Computed values

When SnSSe (space group Cc) is calculated with DFT-PBEsol, the calculated band gap Eg is 1.27 eV. In experiments on SnSSe (alloy, P-3m1), the band gap is 1.59 eV (nanostructure, diffuse reflectance).